fluorite-type SrCl2 / PBEsol+D3(BJ) / mean electronic relative permittivity 2.967 / long-wavelength refractive index (mean over directions) 1.722 / birefringence (extraordinary less ordinary index) 0.000 [expt.: electronic permittivity = 2.72 (fluorite), refractive index = 1.65 (at 589 nm)]
Zn3MoN4 [No. 4] / DFT (r2SCAN) / volume 12 Å³/atom [expt.: Zn3MoN4 (Pmn21): volume = 12.33 Å³/atom (295 K, diffraction)]